DFT results

crystal; symmetry; case; functional; cell volume per atom [Å3/atom]; measured
lithium indium cobalt selenide (LiInCo4Se8); F-43m, no. 216; -; DFT-LDA; 18.7; -
tantalum tungsten oxide (TaW3O8); Pmmm, no. 47; -; GGA-PBE; 11.4; -
ordered GeS0.4Se0.6; Immm, no. 71; at 1 gigapascals; MACE-MPA-0 (machine-learned potential); 21.4; -
Co4Pt2TiNiAl8; Imm2; +3% biaxial strain in the (001) plane; PET-MAD-S 1.6 (machine-learned potential); 13.3; -
AlBSb2; Pmma; at 6 GPa; rev-vdW-DF2; 20.0; -
ordered Sc0.75In0.25N; C2/m, no. 12; -; rev-vdW-DF2; 11.8; -
InAl5N5P; P3m1, no. 156; -; r2SCAN meta-GGA; 12.6; -
GaAl3PSbAs2; Amm2; +3.6% biaxial strain in the (001) plane; SevenNet-0+D3(BJ) (machine-learned potential); 23.9; -
TiAl; P-6m2; at 8 GPa; MEAM (force field); 15.8; -
GeC5Si2; Cm, no. 8; under uniaxial strain of -2% in the [100] direction; r2SCAN meta-GGA; 9.3; -
CuPt-ordered In0.5Ga0.5P; R3m, no. 160; -; PET-OMAD-S (machine-learned potential); 22.7; -
Ir2Cu intermetallic; Fm-3m, no. 225; -; GGA-PBEsol; 14.8; -
bcc Au; -; -; GGA-PBEsol; 17.0; Au (Fm-3m): volume 16.96 Å³/atom (diffraction)
PbHg2I6; R3m; -; MACE-MPA-0+D3(BJ) (machine-learned potential); 37.2; -
alpha-quartz SiO2; P3121; -1% biaxial strain in the (0001) plane; PET-OMat-S+D3(BJ) (machine-learned potential); 12.4; unstrained SiO2 (P3221): volume 13.03 Å³/atom (diffraction)
Mn; Im-3m, no. 229; at 3 gigapascals; MACE-MPA-0 (machine-learned potential); 10.7; Mn (I-43m) at ambient pressure: volume 12.20 Å³/atom (diffraction)